{"formula": "CdIn4As4S", "sg": "R3m", "case": "+1% biaxial strain in the (10-10) plane", "xc": "DFT (r2SCAN)", "unit-cell parameter c [Å]": 53.02, "calculated density [g/cc]": 5.299, "average nearest-neighbor distance [Å]": 2.609, "shortest As–neighbor distance in the first coordination shell [Å]": 2.621, "longest As–X distance (X = first-shell neighbor) [Å]": 2.678, "ε_zz (z normal to the (10-10) plane) [%]": -0.777}
{"formula": "rhombohedral Cs4MgAs2Cl12", "sg": "R-3m", "case": "+1% equibiaxial strain in (10-10)", "xc": "DFT (PBEsol)", "unit-cell parameter c [Å]": 35.88, "calculated density [g/cc]": 3.389, "average nearest-neighbor distance [Å]": 2.651, "shortest As–neighbor distance in the first coordination shell [Å]": 2.323, "longest As–X distance (X = first-shell neighbor) [Å]": 2.323, "ε_zz (z normal to the (10-10) plane) [%]": -0.594}
{"formula": "NaLiTaVO6", "sg": "R3", "case": "-1.2% biaxial strain in the (11-20) plane", "xc": "DFT (LDA)", "unit-cell parameter c [Å]": 13.19, "calculated density [g/cc]": 5.887, "average nearest-neighbor distance [Å]": 1.870, "shortest V–neighbor distance in the first coordination shell [Å]": 1.728, "longest V–X distance (X = first-shell neighbor) [Å]": 1.756, "ε_zz (z normal to the (11-20) plane) [%]": 1.014}
{"formula": "Pb2SnTiO6", "sg": "P4mm", "case": "-3% uniaxial strain along [100]", "xc": "DFT (PBEsol)", "unit-cell parameter c [Å]": 4.270, "calculated density [g/cc]": 8.579, "average nearest-neighbor distance [Å]": 2.040, "shortest O–neighbor distance in the first coordination shell [Å]": 1.759, "longest O–X distance (X = first-shell neighbor) [Å]": 2.246, "avg. transverse strain ε_T [%]": 1.279}
{"formula": "trigonal ordered Sn0.875Si0.125", "sg": "P3m1", "case": "+1.5% equibiaxial strain in (10-10)", "xc": "DFT (r2SCAN)", "unit-cell parameter c [Å]": 15.12, "calculated density [g/cc]": 5.251, "average nearest-neighbor distance [Å]": 2.758, "shortest Sn–neighbor distance in the first coordination shell [Å]": 2.627, "longest Sn–X distance (X = first-shell neighbor) [Å]": 2.895, "ε_zz (z normal to the (10-10) plane) [%]": -0.842}
{"formula": "rhombohedral ScGaMgO4", "sg": "R3m", "case": "+1.5% equibiaxial strain in (10-10)", "xc": "DFT (PBE)", "unit-cell parameter c [Å]": 25.71, "calculated density [g/cc]": 4.084, "average nearest-neighbor distance [Å]": 1.996, "shortest O–neighbor distance in the first coordination shell [Å]": 1.921, "longest O–X distance (X = first-shell neighbor) [Å]": 2.197, "ε_zz (z normal to the (10-10) plane) [%]": -1.372}
{"formula": "rhombohedral Hg4Sb", "sg": "R-3m", "xc": "DFT (PBEsol)", "remark": "doubtful", "unit-cell parameter c [Å]": 36.24}
{"formula": "hexagonal MoP", "sg": "P6_3/mmc", "case": "-1.5% equibiaxial strain in (10-10)", "xc": "DFT (PBEsol)", "unit-cell parameter c [Å]": 12.55, "calculated density [g/cc]": 7.575, "average nearest-neighbor distance [Å]": 2.417, "shortest Mo–neighbor distance in the first coordination shell [Å]": 2.412, "longest Mo–X distance (X = first-shell neighbor) [Å]": 2.437, "ε_zz (z normal to the (10-10) plane) [%]": 1.324, "experiment": "unstrained MoP (P-6m2): density 7.34 g/cm³"}
{"formula": "hexagonal TaWCo6", "sg": "P-6m2", "case": "-1.2% [11-20] uniaxial strain", "xc": "DFT (PBEsol)", "unit-cell parameter c [Å]": 4.087, "calculated density [g/cc]": 13.16, "average nearest-neighbor distance [Å]": 2.443, "shortest Co–neighbor distance in the first coordination shell [Å]": 2.392, "longest Co–X distance (X = first-shell neighbor) [Å]": 2.673, "avg. transverse strain ε_T [%]": 0.324}
{"formula": "WC-type NbN", "sg": "P-6m2", "case": "+1.2% equibiaxial strain in (10-10)", "xc": "DFT (PBEsol)", "unit-cell parameter c [Å]": 2.890, "calculated density [g/cc]": 8.205, "average nearest-neighbor distance [Å]": 2.221, "shortest Nb–neighbor distance in the first coordination shell [Å]": 2.221, "longest Nb–X distance (X = first-shell neighbor) [Å]": 2.234, "ε_zz (z normal to the (10-10) plane) [%]": -0.734, "experiment": "unstrained NbN (WC type, P-6m2): a = 2.95, c = 2.772 Å (N-deficient, NbN0.80-NbN0.90); unstrained NbN (cubic, Fm-3m): density 8.47 g/cm³ (298 K)"}
{"formula": "rhombohedral ordered Sn0.2Si0.8C", "sg": "R3m", "case": "-0.75% equibiaxial strain in (10-10)", "xc": "DFT (PBEsol)", "unit-cell parameter c [Å]": 38.92, "calculated density [g/cc]": 4.292, "average nearest-neighbor distance [Å]": 1.892, "shortest C–neighbor distance in the first coordination shell [Å]": 1.840, "longest C–X distance (X = first-shell neighbor) [Å]": 2.045, "ε_zz (z normal to the (10-10) plane) [%]": 0.300}
{"formula": "MoRu11", "sg": "R32", "case": "+0.5% uniaxial strain along [1-100]", "xc": "DFT (PBE)", "unit-cell parameter c [Å]": 25.83, "calculated density [g/cc]": 11.99, "average nearest-neighbor distance [Å]": 2.652, "shortest Ru–neighbor distance in the first coordination shell [Å]": 2.643, "longest Ru–X distance (X = first-shell neighbor) [Å]": 2.748, "avg. transverse strain ε_T [%]": -0.119}
{"formula": "Zr5Al2C3", "sg": "R-3m", "case": "+0.8% biaxial strain in the (11-20) plane", "xc": "DFT (PBEsol)", "unit-cell parameter c [Å]": 51.84, "calculated density [g/cc]": 5.538, "average nearest-neighbor distance [Å]": 2.429, "shortest C–neighbor distance in the first coordination shell [Å]": 2.240, "longest C–X distance (X = first-shell neighbor) [Å]": 2.381, "ε_zz (z normal to the (11-20) plane) [%]": -0.380}
{"formula": "Ba2BiTaO6", "sg": "R-3", "case": "+2.4% biaxial strain in the (10-10) plane", "xc": "DFT (PBEsol)", "unit-cell parameter c [Å]": 15.00, "shortest O–neighbor distance in the first coordination shell [Å]": 1.995, "longest O–X distance (X = first-shell neighbor) [Å]": 2.011}
{"formula": "rhombohedral InGa6As7", "sg": "R3m", "case": "-1.6% equibiaxial strain in (11-20)", "xc": "DFT (PBEsol)", "unit-cell parameter c [Å]": 68.38, "calculated density [g/cc]": 5.468, "average nearest-neighbor distance [Å]": 2.434, "shortest As–neighbor distance in the first coordination shell [Å]": 2.413, "longest As–X distance (X = first-shell neighbor) [Å]": 2.596, "ε_zz (z normal to the (11-20) plane) [%]": 0.998}
{"formula": "BaFe2S4", "sg": "P6322", "case": "-2% uniaxial strain along [11-20]", "xc": "DFT (PBEsol)", "unit-cell parameter c [Å]": 11.05, "calculated density [g/cc]": 3.674, "average nearest-neighbor distance [Å]": 2.318, "shortest Ba–neighbor distance in the first coordination shell [Å]": 3.297, "longest Ba–X distance (X = first-shell neighbor) [Å]": 3.465, "avg. transverse strain ε_T [%]": 0.591}
{"formula": "Fe6PtNi", "sg": "P4/mmm", "case": "-1.5% uniaxial strain along [100]", "xc": "DFT (PBEsol)", "unit-cell parameter c [Å]": 6.328, "calculated density [g/cc]": 10.38, "average nearest-neighbor distance [Å]": 2.465, "shortest Pt–neighbor distance in the first coordination shell [Å]": 2.547, "longest Pt–X distance (X = first-shell neighbor) [Å]": 3.164, "avg. transverse strain ε_T [%]": 0.652}
{"formula": "CaHfO2F2", "sg": "R3m", "case": "-2.4% uniaxial strain along [11-20]", "xc": "DFT (LDA)", "unit-cell parameter c [Å]": 18.19, "calculated density [g/cc]": 6.928, "average nearest-neighbor distance [Å]": 2.115, "shortest O–neighbor distance in the first coordination shell [Å]": 1.953, "longest O–X distance (X = first-shell neighbor) [Å]": 2.652, "avg. transverse strain ε_T [%]": 0.855}
{"formula": "tetragonal CuSnO2", "sg": "P4mm", "case": "-3.6% equibiaxial strain in (001)", "xc": "PBE+D3(BJ)", "remark": "doubtful", "unit-cell parameter c [Å]": 4.460, "calculated density [g/cc]": 5.851, "ε_zz (z normal to the (001) plane) [%]": 5.162}
{"formula": "Li2CuTeS3I", "sg": "Cm", "case": "-1% biaxial strain in the (010) plane", "xc": "DFT (PBE)", "remark": "doubtful", "unit-cell parameter c [Å]": 5.743, "ε_zz (z normal to the (010) plane) [%]": 0.503}
{"formula": "hexagonal BaZnCO3F2", "sg": "P6_3/m", "case": "-1.5% equibiaxial strain in (10-10)", "xc": "DFT (PBEsol)", "unit-cell parameter c [Å]": 9.626, "calculated density [g/cc]": 5.134, "average nearest-neighbor distance [Å]": 1.744, "shortest Zn–neighbor distance in the first coordination shell [Å]": 2.006, "longest Zn–X distance (X = first-shell neighbor) [Å]": 2.019, "ε_zz (z normal to the (10-10) plane) [%]": 1.247, "experiment": "unstrained BaZnCO3F2 (P63/m): a = 4.852, c = 9.854 Å (diffraction)"}
{"formula": "rhombohedral ordered In0.5Al1.5O3", "sg": "R3", "case": "+0.75% equibiaxial strain in (10-10)", "xc": "DFT (PBE)", "unit-cell parameter c [Å]": 13.56, "calculated density [g/cc]": 4.927, "average nearest-neighbor distance [Å]": 1.914, "shortest Al–neighbor distance in the first coordination shell [Å]": 1.879, "longest Al–X distance (X = first-shell neighbor) [Å]": 2.055, "ε_zz (z normal to the (10-10) plane) [%]": -0.488}
{"formula": "rhombohedral AsI3", "sg": "R-3", "case": "-1.6% [1-100] uniaxial strain", "xc": "r2SCAN+D3(BJ)", "remark": "doubtful", "unit-cell parameter c [Å]": 20.69, "average nearest-neighbor distance [Å]": 2.674, "shortest As–neighbor distance in the first coordination shell [Å]": 2.673, "longest As–X distance (X = first-shell neighbor) [Å]": 3.192, "experiment": "unstrained AsI3 (trigonal, D0_5 type, R-3): a = 7.19, c = 21.36 Å"}
{"formula": "Cd4SeTe3", "sg": "P-4m2", "xc": "DFT (PBEsol)", "remark": "doubtful", "unit-cell parameter c [Å]": 12.70}
{"formula": "rhombohedral Mg5Zn2O7", "sg": "R-3m", "case": "-0.75% [11-20] uniaxial strain", "xc": "DFT (PBEsol)", "unit-cell parameter c [Å]": 51.22, "calculated density [g/cc]": 4.590, "average nearest-neighbor distance [Å]": 2.099, "shortest Mg–neighbor distance in the first coordination shell [Å]": 2.089, "longest Mg–X distance (X = first-shell neighbor) [Å]": 2.118, "avg. transverse strain ε_T [%]": 0.173}
{"formula": "Ge3N4", "sg": "P31c", "case": "-2% biaxial strain in the (10-10) plane", "xc": "DFT (PBEsol)", "unit-cell parameter c [Å]": 5.832, "calculated density [g/cc]": 5.345, "average nearest-neighbor distance [Å]": 1.820, "shortest N–neighbor distance in the first coordination shell [Å]": 1.809, "longest N–X distance (X = first-shell neighbor) [Å]": 1.848, "ε_zz (z normal to the (10-10) plane) [%]": 1.516, "experiment": "unstrained Ge3N4 (α, P31c): a = 8.196, c = 5.93 Å, density 5.25 g/cm³"}
{"formula": "rhombohedral Rh3Te8", "sg": "R-3", "case": "-1.5% [1-100] uniaxial strain", "xc": "DFT (PBEsol)", "unit-cell parameter c [Å]": 10.95, "calculated density [g/cc]": 8.492, "average nearest-neighbor distance [Å]": 2.634, "shortest Te–neighbor distance in the first coordination shell [Å]": 2.632, "longest Te–X distance (X = first-shell neighbor) [Å]": 2.891, "avg. transverse strain ε_T [%]": 0.404}
{"formula": "Hf3Zr2CN4", "sg": "R3m", "case": "+1% biaxial strain in the (10-10) plane", "xc": "DFT (PBEsol)", "unit-cell parameter c [Å]": 39.69, "calculated density [g/cc]": 11.01, "average nearest-neighbor distance [Å]": 2.257, "shortest Hf–neighbor distance in the first coordination shell [Å]": 2.228, "longest Hf–X distance (X = first-shell neighbor) [Å]": 2.317, "ε_zz (z normal to the (10-10) plane) [%]": -0.722}
{"formula": "tetragonal BaCu2S2", "sg": "I4/mmm", "case": "+2% [100] uniaxial strain", "xc": "DFT (PBEsol)", "unit-cell parameter c [Å]": 12.31, "calculated density [g/cc]": 5.901, "average nearest-neighbor distance [Å]": 2.533, "shortest S–neighbor distance in the first coordination shell [Å]": 2.358, "longest S–X distance (X = first-shell neighbor) [Å]": 2.381, "avg. transverse strain ε_T [%]": -0.452, "experiment": "BaCu2S2 (I4/mmm): a = 3.907, c = 12.648 Å (film, grazing-incidence X-ray diffraction)"}
{"formula": "trigonal AlInGa2O6", "sg": "P-3m1", "case": "-0.75% equibiaxial strain in (10-10)", "xc": "DFT (PBE)", "unit-cell parameter c [Å]": 12.01, "calculated density [g/cc]": 5.721, "average nearest-neighbor distance [Å]": 1.974, "shortest Ga–neighbor distance in the first coordination shell [Å]": 1.873, "longest Ga–X distance (X = first-shell neighbor) [Å]": 2.006, "ε_zz (z normal to the (10-10) plane) [%]": 0.822}
{"formula": "tetragonal Fe2Pt3Ni3", "sg": "P4mm", "case": "+2% [001] uniaxial strain", "xc": "DFT (PBEsol)", "unit-cell parameter c [Å]": 7.335, "shortest Fe–neighbor distance in the first coordination shell [Å]": 2.472, "longest Fe–X distance (X = first-shell neighbor) [Å]": 2.770}
{"formula": "rutile ZnF2", "sg": "P42/mnm", "case": "+0.8% uniaxial strain along [100]", "xc": "DFT (PBEsol)", "unit-cell parameter c [Å]": 3.134, "calculated density [g/cc]": 4.902, "average nearest-neighbor distance [Å]": 2.031, "shortest F–neighbor distance in the first coordination shell [Å]": 2.031, "longest F–X distance (X = first-shell neighbor) [Å]": 2.044, "avg. transverse strain ε_T [%]": -0.340, "experiment": "unstrained ZnF2 (P42/mnm): a = 4.703, c = 3.134 Å (296 K); unstrained ZnF2 (tetragonal, P42/mnm): density 4.84 g/cm³"}